DFT results

DFT-PBE predicts that Ti₄Ge₃C (Pm, no. 6) has a density of states within about 0.2 eV of the Fermi level of 0.551 states/eV per atom.

DFT-PBEsol predicts that AuBiS₂ (P3m1, no. 156) has a volume of 26.0 Å³ per atom.

SevenNet-l3i5 (machine-learned potential) predicts that Ca₃CdF₈ (Cmmm, no. 65) (-1% uniaxial deformation along [001]) has an energy relative to the unstrained cell of 0.345 meV/atom and a uniaxial stress, positive in tension of -0.793 GPa.

DFT-r2SCAN gives NaLiSc₂Hf₄O₁₂ (Pm, no. 6) a density of 7.310 g/cm³, a mean distance to the nearest neighbour of 2.041 Å, a lattice constant a of 5.327 Å, a lattice constant b of 7.752 Å, a lattice constant c of 5.643 Å and a β of the conventional cell of 90.48 °.

PET-OMat-S (machine-learned potential) gives PtAgCuAl (Pmmm, no. 47) (+1.2% uniaxial deformation along [001]) an energy relative to the unstrained cell of 0.717 meV/atom and a uniaxial stress, positive in tension of 1.284 GPa.

GFN1-xTB (tight binding) gives SnGe (Pmna) (+1% biaxial strain in the (001) plane) an energy relative to the unstrained cell of 1.466 meV/atom and a mean in-plane stress, positive in tension of 0.712 GPa.

DFT-PBE predicts that Rb₄NCl (C2/m, no. 12) (remark: doubtful: it includes the strain energy of another functional's geometry) has a formation energy of -0.28 eV per atom.

SCAN gives IrNi₃Si₈ (Cmmm, no. 65) a density of states within about 0.4 eV of the Fermi level of 0.232 states/eV per atom.

LAK predicts that a two-dimensional (2D) nanosheet of GeBi₂STe₃ has a calculated smallest direct gap of 0.778 eV.

PBE+U predicts that Sr₂CoGaO₅ (Fmmm, no. 69) has a lattice constant a of 7.641 Å, a lattice constant b of 8.231 Å and a lattice constant c of 15.85 Å.

DFT-PBE gives Mg4Se3Te (P3m1) a hole mass (harmonic mean over directions) of 0.519 m_e.

DFT-PBE predicts that AuBe (Pm-3m, no. 221) (remark: doubtful) has a shear modulus (Hill average) of 124.0 GPa and a Young's modulus (Hill average) of 330.6 GPa.

Stillinger-Weber (force field) predicts that 8H-zinc monosulfide ((10-10) biaxial strain, ε = -0.5%) has a volume of 19.7 Å³ per atom. In experiments on unstrained ZnS (8-layer polytype, P63mc), the volume is 19.71 Å³/atom (diffraction).

HSE06@PBE predicts that wurtzite gallium mononitride (P6₃mc, no. 186) (+2.4% axial strain along [1-100] at fixed cross-section) has a calculated smallest direct gap of 2.980 eV. Measurements on unstrained GaN (2H, P63mc) find a band gap of 3.39 eV (direct).

vdW-DF-cx gives Ta3VS10 (P4mm) (at 4 GPa) a density of states within about 0.4 eV of the Fermi level of 0.490 states/eV per atom and a spin polarisation near the Fermi level of 5.36 %.

DFT-PBEsol gives WTiS4 (Imma) (at 20 GPa) a volume of 14.6 Å³ per atom.

DFT-PBEsol predicts that Na₂MgZnAs₂ (P-4m2, no. 115) ((001) biaxial strain, ε = -1%) has an energy relative to the unstrained cell of 1.588 meV/atom and a mean in-plane stress, positive in tension of -0.971 GPa.

DFT-PBE gives SnGe₄Si₇ (Cm, no. 8) (+2.25% uniaxial deformation along [010]) a volume of 22.9 Å³ per atom.

GW (G0W0@PBE) predicts that antifluorite dipotassium telluride has a calculated band gap of 3.65 eV.

GFN1-xTB (tight binding) gives In₄PAs₃ (R3m, no. 160) ((0001) biaxial strain, ε = +4.5%) a volume of 29.0 Å³ per atom.

DFT-PBEsol gives GeSiC₂ (P3m1, no. 156) a hole mass (harmonic mean over directions) of 0.536 m_e, a shear modulus (Hill average) of 168.2 GPa, a Young's modulus (Hill average) of 395.8 GPa, an elastic constant C11 of 450.8 GPa and an elastic constant C12 of 104.9 GPa.

DFT-PBE gives TaAg₃ (Pm-3m, no. 221) (+3% axial strain along [111] at fixed cross-section) (remark: doubtful) an energy relative to the unstrained cell of 7.877 meV/atom.

DFT-PBEsol predicts that delta-titanium(III) nitride has a volume of 9.3 Å³ per atom. Experiment gives it a volume of 9.49 Å³/atom (diffraction).

DFT-PBE predicts that Ge3Si3N8 (Pm) (+1% uniaxial strain along [001]) has an electron effective mass of 0.36 electron masses.